Computed values

Task: estimate the SOGGA result for In2Pt (space group Fm-3m).
Answer: volume per atom 21 Å^3/atom
In the lab, it shows a volume of 21.37 Å³/atom (diffraction).

Task: estimate the Stillinger-Weber (force field) result for HgCd3Te4 (space group P-4m2).
Answer: volume per atom 34 Å^3/atom

Task: estimate the OFR2 result for Ca4Cu4SbAs3 (space group I4mm).
Answer: volume per atom 20 Å^3/atom

Task: estimate the r²SCAN+SOC result for GaRu4Sr2GeAs2 (space group Amm2).
Answer: volume per atom 19 Å^3/atom

Q: What does HSE06 give for Au3PdScHf (space group Imm2)?
A: The volume per atom is 18 Å^3/atom.

Q: What does PET-OMat-S (machine-learned potential) give for Sc3RhS6 (space group R-3)?
A: The volume per atom is 20 Å^3/atom.

Task: estimate the rVV10 result for TaO2 (space group P-3m1).
Answer: volume per atom 13 Å^3/atom
In the lab, TaO2 (I41/a) shows a volume of 11.31 Å³/atom (diffraction).

Task: estimate the MACE-MPA-0+D3(BJ) (machine-learned potential) result for 2-MnP4 ((010) in-plane biaxial strain of -2%).
Answer: volume per atom 13 Å^3/atom
As measured, unstrained MnP4 (P-1) has a volume of 14.61 Å³/atom (diffraction).